Within HSE, a film with its surfaces parallel to the (10-10) planes of Y3RhGa3Sn2 (about 12 Å thick (on the ordered crystal's own axes), with Pb for the outermost Sn) is found to have a calculated band-gap energy of 0.0 eV. rhombohedral perovskite BiAlO3 was studied in r²SCAN, where its median of the optical transition energies equals 6.923 eV. Te substituting for Cl (2-fold site) in NbCl3I [C2/m] (1 in 18) was studied in TASK, where its net magnetic moment of the simulation cell (spin only) equals 1 μ_B and its maximum site-projected spin moment equals 0.540 μ_B. TiMoSn [I4/mmm, no. 139] was studied in GGA-PBEsol, where its compression modulus equals 130 GPa. A (11-20)-oriented surface of MgLaPdAg [R3m, no. 160] (7.0 Å film) was studied in HSE, where its calculated band-gap energy equals 0.0 eV. Within HSE, zinc replacing magnesium (Zn_Mg) in SrMg4La [F-43m, no. 216] (1 in 16) is found to have a density of states within about 0.4 eV of the Fermi energy of 0.648 states/eV per atom. MgY2Cu2 [P4/mbm] was studied in r²SCAN, where its average volume per atom equals 22 Å3/atom. As measured, it has a volume of 21.76 Å³/atom (diffraction). Within WC, In2TaNbN4 [P-6m2, no. 187] is found to have a density of states within about 0.4 eV of the Fermi energy of 0.089 states/eV per atom.